revPBE predicts that Ti4MoCAs4 (space group P3m1, No. 156) has a net magnetization of 0.1 μB/atom.
HSE06 gives a 2D sheet of CoF2 (cobalt(II) fluoride) a net magnetization of 1.0 μB/atom.
GGA-PBE predicts that BaSrMn2O5 (space group Pmc21) (spins alternating (010) planes) has a net magnetization of 0.0 μB/atom.
TPSS gives MnSe (space group I-4m2) a net magnetization of 0.0 μB/atom.
mBJ predicts that colquiriite-type LiCaVF6 (space group P-31c, No. 163) has a net magnetization of 0.2 μB/atom.
GGA-PBEsol gives RuMn3O8 (space group Pm, No. 6) (remark: not the ground state; doubtful) a net magnetization of 0.6 μB/atom.
optB88-vdW predicts that VPtTe4 (space group P2/m) (+4.5% shear strain between [100] and [010]) has a net magnetization of 0.3 μB/atom.
rVV10 gives Ca2TiRuO6 (space group P4/mmm, No. 123) a net magnetization of 0.1 μB/atom.
GGA-PBEsol predicts that Co9Mn5 (space group P3m1, No. 156) has a net magnetization of 0.4 μB/atom.
GGA-PBE gives TiVO4 (space group Cmmm, No. 65) (on the lattice of CrVO4) a net magnetization of 0.2 μB/atom.
GGA-PBEsol gives LaCrGe3 (space group P63/mmc, No. 194) (-1.5% uniaxial strain along [11-20]) a net magnetization of 0.3 μB/atom. In experiments on unstrained LaCrGe3 (hexagonal, P63/mmc), the saturation moment per atom is 0.25 μB.
GGA-PBEsol predicts that Mg2SmNd (space group Fm-3m, No. 225) has a net magnetization of 2.6 μB/atom.
rSCAN predicts that ordered Mn3Si0.5Sn0.5C (space group P4/mmm, No. 123) has a net magnetization of 1.4 μB/atom.
AM05 predicts that BaFe2Te3 (space group Cmcm, No. 63) has a net magnetization of 0.8 μB/atom.
GGA-PBEsol gives LiMnAs (space group P4/nmm, No. 129) a net magnetization of 0.0 μB/atom.
GGA-PBE gives MnS (manganese sulfide) (space group P63/mmc, No. 194) (+1.12% shear strain between [1-100] and [0001]) a net magnetization of 0.0 μB/atom.
GGA-PBE predicts that Sr2RuNbO6 (space group I4/m, No. 87) (-1% biaxial strain in the (001) plane) has a net magnetization of 0.1 μB/atom.
HSE06 gives La2MnAlO6 (space group P4/mmm) (at 4 GPa) a net magnetization of 0.4 μB/atom.
revPBE predicts that antiperovskite Mn3AlN has a net magnetization of 0.6 μB/atom.
WC predicts that EuPdRuAs2 (space group P4/nmm) has a net magnetization of 1.4 μB/atom.
LAK predicts that PrRu3C2 (space group P6/mmm, No. 191) has a net magnetization of 0.3 μB/atom.
GGA-PBE gives NiFe (space group C2/m, No. 12) (-1.6% uniaxial strain along [001]) a net magnetization of 1.6 μB/atom. Experiment gives unstrained Fe0.5Ni0.5 (alloy, Fm-3m) a saturation moment per atom of 1.69 μB (experimental value quoted from Swartzendruber et al.).
r²SCAN predicts that VSi3C4 (space group P3m1, No. 156) (on the lattice of ZrSi3C4) has a net magnetization of 0.1 μB/atom.
TPSS gives ScCoO3 (space group P4mm, No. 99) (at 3 GPa) a net magnetization of 0.4 μB/atom.